Simulation summary

Task: estimate the PBE result for a sheet of titanium disulphide (in the HfS₂ lattice).
Answer: ionization energy 6.3 eV

Task: estimate the PBEsol result for monoclinic ordered Sn₀.₅Si₀.₁₂₅Ge₀.₃₇₅ (space group #6).
Answer: N(E) within ~0.2 eV of E_F 0.028 states/eV per atom

Q: What does PET-OMat-S (machine-learned potential) give for NaCl-type rubidium iodide?
A: The mean atomic volume is 53 Å³ per atom.
In the lab, RbI (Fm-3m) shows a volume of 49.47 Å³/atom (diffraction).

Q: What does WC give for trigonal platinum dibismuthide (space group #157)?
A: The N(E) within ~0.2 eV of E_F is 0.405 states/eV per atom.

Q: What does PBE+D3(BJ) give for hexagonal WSeTe (space group #186)?
A: The a is 3.388 Å, the c is 13.23 Å, the density is 9.859 g/cm3 and the average distance from each atom to its closest neighbor is 2.604 Å.

Q: What does r2SCAN+D3(BJ) give for trigonal Se (space group P3221) (remark: doubtful: it relaxed to a cell whose proportions differ from the given one's by over 8%)?
A: The mean atomic volume is 27 Å³ per atom.
Experiment gives it a volume of 26.10 Å³/atom (diffraction).

Task: estimate the r2SCAN result for Cd3ZnS3Se (space group Pm) (+0.75% uniaxial strain along [010]).
Answer: mean atomic volume 25 Å³ per atom

Task: estimate the PW91 result for triclinic GST225 (space group #1).
Answer: calculated bandgap 0.0 eV
Measurements on Ge2Sb2Te5 (amorphous) find an optical gap of 0.7 eV (approximate).

Task: estimate the WC result for tetragonal SrHfO3 (space group I4/mcm) (remark: doubtful: it includes the strain energy of another functional's geometry).
Answer: total-energy difference E − E_Pnma 8.04 meV per atom

Q: What does PBEsol give for HfSiC2 (space group P63mc) (remark: doubtful)?
A: The enthalpy of formation is 0.0 eV atom⁻¹.

Q: What does PBE give for tetragonal RbSn₂PCl₆ (space group #123) (ε_biax = +1.2% in the (100) plane)?
A: The N(E) within ~0.2 eV of E_F is 1.430 states/eV per atom.

Task: estimate the PBEsol result for monoclinic Ag₂In₂SeTe₃ (space group #5) (ε_biax = -1.2% in the (001) plane).
Answer: longest Te–X distance (X = first-shell neighbor) 2.800 Å and perpendicular strain ε_⊥ along the (001) normal 1.470 %

Q: What does PBE give for hexagonal WCrAlC (tungsten chromium aluminum carbide) (space group #186)?
A: The N(E) within ~0.2 eV of E_F is 0.733 states/eV per atom.

Q: What does PBEsol give for IrCoSi4 (space group R-3m)?
A: The density is 7.268 g/cm3, the average distance from each atom to its closest neighbor is 2.312 Å, the a is 3.845 Å, the c is 19.46 Å and the average nearest-neighbor distance at the 8-coordinate Ir site is 2.449 Å.

Task: estimate the PBE result for ScAlO3 (space group R3c).
Answer: elastic stiffness c13 89.44 GPa, elastic stiffness c33 245.6 GPa, elastic stiffness c44 96.07 GPa, ν (Hill average) 0.267, aggregate compressional wave velocity V_P 8.832 km s⁻¹ and speed of sound (shear waves, polycrystal) 4.982 km s⁻¹
Experimentally, ScAlO3 (perovskite, Pnma) has a longitudinal speed of sound of 10.08 km/s (isotropic aggregate) and a transverse speed of sound of 5.72 km/s (isotropic aggregate value).

Q: What does MACE-MPA-0 (machine-learned potential) give for tetragonal Pb₂HfZrO₆ (lead hafnium zirconium oxide) (space group #123) (at 16 GPa)?
A: The mean atomic volume is 13 Å³ per atom.

Q: What does r2SCAN give for α-disodium molybdate (ε_biax = +1% in the (001) plane) (remark: without LO-TO splitting)?
A: The ω_max(Γ) is 906 1/cm.
As measured, unstrained Na2MoO4 (cubic spinel, Fd-3m) has a highest zone-centre phonon of 888 cm⁻¹ (powder, 300 K, Raman spectroscopy).

Task: estimate the PBE+D3(BJ) result for trigonal Hf₄SSe₅Te₂ (space group #156).
Answer: enthalpy of formation -1.2 eV atom⁻¹

Q: What does PBE give for tetragonal Hf-Zn compound Hf₂Zn (space group #139)?
A: The Debye temperature from elastic wave velocities is 267.1 K.

Task: estimate the PBE result for hexagonal KSn₂AsBr₂ (space group #187) (shear strain of +1.2% between the [0001] and [112̄0] directions).
Answer: strain energy 0.233 meV per atom and tangential stress 0.195 GPa

Q: What does LDA give for a sheet of NbMoS₃Se (remark: doubtful)?
A: The work function is 6.2 eV.

Q: What does PBEsol give for tetragonal Ca₂NbSnO₆ (calcium niobium tin oxide) (space group #87) (at 5 GPa)?
A: The N(E) within ~0.2 eV of E_F is 0.709 states/eV per atom.

Task: estimate the PBE result for a sheet of CoNiBr₄ (cobalt nickel bromide) (in-plane strain: +0.75%, biaxial) (remark: doubtful).
Answer: calculated bandgap 0.5 eV

Task: estimate the MACE-MPA-0 (machine-learned potential) result for CsH2PO3Te (space group Cm).
Answer: mean atomic volume 21 Å³ per atom